DFT results

crystal  space group  method  remark  net magnetic moment μ [μB/atom]  experiment
TmNi4In  F-43m  PBEsol  4f moments left out  0.00  -
Hg3Ga2S2Cl8  P-3m1  PBE  -  0.00  -
PaPd2Ga  Pnma  r2SCAN  -  0.00  -
Al(SO4)F  P2_12_12_1  HSE06  -  0.00  -
CuB3As2S2  P-4m2  r2SCAN  -  0.00  -
Tl2PbCdSe4  I222  r2SCAN+rVV10  -  0.00  -
Mn5FeCo2As2  P4_2/mmc  r2SCAN  -  0.00  -
LiMnP  Pnma  r2SCAN  -  0.00  -
CsInO2  R-3m  r2SCANh  -  0.00  -
ThMnNi4  Pmma  r2SCAN  -  0.78  -
ilmenite NiTiO3  R-3  r2SCAN+U  -  0.00  saturation moment per atom = 0.446 μB (in a saturating field, 1.5 K, pulsed-field magnetisation)
Ta5NiGa2  I4/mcm  r2SCAN  -  0.00  -
Eu2Y2ON3  P4/mmm  r2SCAN  -  1.62  -
MnTi5Ta2O16  Pmmm  r2SCAN+U  -  0.00  -
BaMg2N2  I4/mmm  r2SCAN+rVV10  -  0.00  -
BaGa2As2  R-3m  PBE  -  0.00  -
Ag4NiFe3O8  C2/m  r2SCAN  the magnetic order is undecided  0.24  -
LiPd3NbTe4  P-43m  PBE  -  0.00  -
YOBr  Pmmn  rev-vdW-DF2  -  0.00  -
Li2Hg2S3  Fmm2  r2SCAN  -  0.00  -
Ti7Fe9Si2  R-3m  r2SCAN  -  0.64  -
Cu2ZnGeS4  P-42c  r2SCAN  -  0.00  -
MgB2ON2  Cmc2_1  r2SCAN  -  0.00  -
TiNb3P8  Pm  r2SCAN  -  0.00  -